We ran AM05 on rocksalt OY and found that its density of states within about 0.2 eV of the Fermi level is 0.397 states/eV per atom and its mean Fermi velocity is 8.643 10⁵ m/s.

When MnPRu (P-62m) is calculated with DFT (PBEsol) (remark: not the ground state), the lowest optical phonon at the zone centre (negative if imaginary) is 107.9 cm⁻¹.

When AgAlCd2S4 (C2) is calculated with r2SCAN meta-GGA, the volume is 23.2 Å³/atom.

We ran rVV10 on Fe7Mn (Fm-3m) and found that its density of states within about 0.2 eV of the Fermi level is 1.607 states/eV per atom, its spin polarisation near the Fermi level is -25.57 % and its largest spin moment on one atom is 2.668 μB.

When C6H6Se4 (P2_1) is calculated with rVV10 (remark: without LO-TO splitting), the highest zone-center phonon is 3123 cm-1.

When Co2Ge4Nb3 (C2/m) (in the unit cell of Co2Hf3Ge4) is calculated with PBEsol+DMFT, the largest lasting moment of a d shell in the paramagnet is 0.322 μB, the largest instantaneous moment of a d shell is 1.782 μB and the mass enhancement of the quasiparticles is 1.418.

When AsCa2Cs2Sb (P4mm) is calculated with r2SCAN meta-GGA (remark: without LO-TO splitting), the highest zone-center phonon is 205 cm-1.

When Nb2O5 (P-1) (at 8 gigapascals) is calculated with HSE06+D3, the volume is 10.5 Å³/atom. In the lab, Nb2O5 (C2/c) at ambient pressure shows a volume of 11.91 Å³/atom (diffraction).